DFT results

At the r²SCAN level, laffittite (AgHgAsS3) shows a maximum effective transverse piezoelectric coefficient e31,f of 0.58 C/m2 and a maximum energy harvesting figure of merit of 1.6 GPa. According to r²SCAN, the Hg 4f core level of ordered HgTe0.8S0.2 [R3m] (reference: mercury, in space group 166) has a Fermi-level-referenced binding energy (BE) of 99.94 eV, a chemical shift of the core level of 0.04 eV, a ΔBE (initial-state contribution) of -0.28 eV and a final-state contribution to the core-level shift of 0.32 eV. According to r²SCAN, Sr2Bi2O5 [Pnma] has a static dielectric constant of 9.4. At the r²SCAN level, molybdic anhydride [Pna2_1] (remark: signs depend on the cell's orientation) shows an electronic contribution to the electro-optic coefficient r33 of 1.04 pm/V, an electronic contribution to the electro-optic coefficient r13 of -0.13 pm/V, an electronic contribution to the electro-optic coefficient r23 of -0.34 pm/V, an electronic contribution to the electro-optic coefficient r42 of -0.26 pm/V and an electronic contribution to the electro-optic coefficient r51 of -0.09 pm/V. According to r²SCAN+SOC, In2AlAs3 [I-4m2] (remark: The undoped crystal's own electrons and holes change the coefficient by 10 μV/K or more up to 10¹⁸ per cm³ at 900 K, and the second set's often at heavier doping and lower temperature too. Those values hang on the gap, and on giving electrons and holes the same relaxation time. r2SCAN usually makes a gap too narrow. HSE06 gives these bands a gap of 1.03 eV) has an intrinsic a-axis conductivity per unit relaxation time (σa/τ) at T = 600 K of 0.0018 ×10¹⁸ per Ω m s, an intrinsic a-axis conductivity per unit relaxation time (σa/τ) at T = 900 K of 0.042 ×10¹⁸ per Ω m s, an undoped electrical conductivity over relaxation time along the c axis at 600 K of 0.0013 ×10¹⁸ per Ω m s and an undoped electrical conductivity over relaxation time along the c axis at 900 K of 0.031 ×10¹⁸ per Ω m s. In the lab, NaYS2 (R-3m) shows a highest zone-centre phonon of 279 cm⁻¹ (powder, Raman). According to r²SCAN, NaYS2 [R-3m] (remark: without LO-TO splitting) has a highest optical phonon frequency at Γ of 278 cm^-1. According to r²SCAN+SOC, SrRh2B2 [Fddd] (remark: The undoped crystal's own electrons and holes change the coefficient by 10 μV/K or more up to 10²¹ per cm³ at 300 K, up to 10²¹ at 600 K and up to 10²¹ at 900 K, and the second set's often at heavier doping and lower temperature too. Those values hang on the overlap, and on giving electrons and holes the same relaxation time. r2SCAN can close a real gap. HSE06 gives these bands no gap) has an intrinsic carrier conc. (T = 300 K) of 7.6e+20 per cm³, an intrinsic carrier conc. (T = 600 K) of 8.5e+20 per cm³ and an intrinsic carrier conc. (T = 900 K) of 1e+21 per cm³. According to r²SCAN, YIrSi3 [I4mm] has an unscreened plasma frequency of 4.2 eV, a square root of the mean-square Fermi velocity of 0.69 ×10⁶ m/s, a sum of the spin-up and spin-down DOS at the Fermi energy of 0.24 per eV per atom, an electron-phonon interaction constant λel-ph of 0.41, a transport EPC parameter of 0.40 and a phonon energy ħω where cumulative λtr(ω) reaches λtr/2 of 16 meV. At the r²SCAN level, LaPdIn4 [Cmcm] shows an electron-phonon interaction constant λel-ph of 0.36, a Σλ_ν/λ for the three lowest phonon branches (ν = 1–3) of 17 %, a superconducting critical temperature Tc of 0.00 K, a Tc (anisotropic) of 0.00 K, a phonon-enhanced Sommerfeld coefficient of 6.4 mJ/(K² mol of formula units) and a sum of the spin-up and spin-down DOS at the Fermi energy of 0.33 per eV per atom. According to r²SCAN+rVV10, orthorhombic silicon(IV) sulfide [Ibam] (temperature: 600 K) has a lattice thermal conductivity along [001] of 16 W/mK. At the r²SCAN level, LaMgZn2In [I-4m2] shows a resistivity temperature coefficient α at 300 K of 0.35 % per K, a ρ(77 K) of 4.1 μΩ cm, a 8 nm wire resistivity at 300 K along the best of three axes of 36 μΩ cm, a current-weighted MFP at 300 K of 8.0 nm, a τ_Drude (300 K) of 11 fs and a κel at 300 K from the Wiedemann–Franz relation of 34 W/mK. According to r²SCAN and r²SCAN+rVV10, Tl2PbZrS4 [C2/c] has a static dielectric constant of 34.9. At the r²SCAN+rVV10 level, dibismuth triselenide [P-3m1] shows a root-mean-square displacement of Bi along one axis at 0 K of 0.037 Å and a root-mean-square displacement of Se along one axis at 0 K of 0.045 Å. According to r²SCAN+SOC, Ga8BiAs7 [F-43m] (remark: The undoped crystal's own electrons and holes change the coefficient by 10 μV/K or more up to 10¹⁹ per cm³ at 300 K, up to 10¹⁹ at 600 K and up to 10²⁰ at 900 K, and the second set's often at heavier doping and lower temperature too. Those values, of which some even have their sign reversed, hang on the gap, and on giving electrons and holes the same relaxation time. r2SCAN can close a real gap) has an intrinsic σ/τ at 300 K of 0.37 ×10¹⁸ per Ω m s, an intrinsic σ/τ at 600 K of 1.0 ×10¹⁸ per Ω m s and an intrinsic σ/τ at 900 K of 2.0 ×10¹⁸ per Ω m s. At the r²SCAN+U level, BaFe2(PO4)2 [P1] shows a pressure coefficient of the highest-frequency mode of 6.4 cm-1/GPa, a −d ln ω_max/d ln V of 0.36, a minimum of −∂ln ωi/∂ln V over modes with ωi ≥ 50 cm-1 of 0.0 and a bulk modulus B of 66 GPa. According to r²SCAN+SOC, holes in InB3O6 [C2] has a Seebeck coefficient α for a doping density of 1e+18/cm³ at 900 K of 792 μV K⁻¹, a Seebeck coefficient α for a doping density of 1e+19/cm³ at 900 K of 594 μV K⁻¹, a Seebeck coefficient α for a doping density of 1e+20/cm³ at 900 K of 397 μV K⁻¹ and a Seebeck coefficient α for a doping density of 1e+21/cm³ at 900 K of 207 μV K⁻¹. According to r²SCAN, Ba4SrHf5O15 [R-3m] (remark: has imaginary modes) has a largest imaginary phonon frequency of -90 cm^-1 and a largest phonon frequency in the Brillouin zone of 829 cm^-1. According to r²SCAN+SOC, electrons in ZrPdSi [Pnma] (remark: The undoped crystal's own electrons and holes change the coefficient by 10 μV/K or more up to 10²⁰ per cm³ at 300 K, up to 10²¹ at 600 K and up to 10²¹ at 900 K, and the second set's often at heavier doping and lower temperature too. Those values hang on the overlap, and on giving electrons and holes the same relaxation time. HSE06 gives these bands no gap) has a Seebeck coefficient α for a doping density of 1e+18/cm³ at 600 K of -10 μV K⁻¹, a Seebeck coefficient α for a doping density of 1e+19/cm³ at 600 K of -11 μV K⁻¹, a Seebeck coefficient α for a doping density of 1e+20/cm³ at 600 K of -23 μV K⁻¹ and a Seebeck coefficient α for a doping density of 1e+21/cm³ at 600 K of -70 μV K⁻¹. According to r²SCAN+rVV10, KNaSe [Pnma] (temperature: 300 K) has a median mean free path of heat-carrying phonons of 15 nm, a median group speed of heat-conducting phonon modes of 2.0 km/s and a τ_median of heat-conducting phonons of 7.8 ps. According to r²SCAN+U, AgNiAuF6 [P-31c] has a vibrational Helmholtz energy A_vib at 50 K of 41 meV per atom, a vibrational Helmholtz energy A_vib at 100 K of 38 meV per atom, a vibrational Helmholtz energy A_vib at 200 K of 21 meV per atom, a vibrational Helmholtz energy A_vib at 298 K of -5 meV per atom, a vibrational Helmholtz energy A_vib at 600 K of -125 meV per atom and a vibrational Helmholtz energy A_vib at 1000 K of -343 meV per atom. According to r²SCAN, Pr2ThS5 [Pnma] has a root-mean-square displacement of Pr along one axis at 0 K of 0.036 Å, a root-mean-square displacement of Th along one axis at 0 K of 0.030 Å and a root-mean-square displacement of S along one axis at 0 K of 0.052 Å. At the r²SCAN level, LaVO4 [P4/nbm] shows an rms vibrational amplitude of lanthanum in the c direction at 298 K of 0.076 Å, an rms thermal displacement of La atoms normal to the c axis at 298 K of 0.070 Å, an rms vibrational amplitude of vanadium in the c direction at 298 K of 0.060 Å, an rms thermal displacement of V atoms normal to the c axis at 298 K of 0.077 Å, an rms vibrational amplitude of oxygen in the c direction at 298 K of 0.090 Å and an rms thermal displacement of O atoms normal to the c axis at 298 K of 0.092 Å. According to HSE06+SOC, Sr3BN3 [P4/mmm] has an undoped thermopower S at 900 K with relaxation time inversely proportional to the DOS of -707 μV K⁻¹. According to r²SCAN+U and HSE06, BaV(BO3)2 [R-3] has a vibrational frequency with the highest IR intensity of 1220 cm^-1, an IIR of the strongest band of 8802 km/mol, a total IR intensity of 14707 km/mol and a highest polar LO phonon frequency of 1418 cm^-1.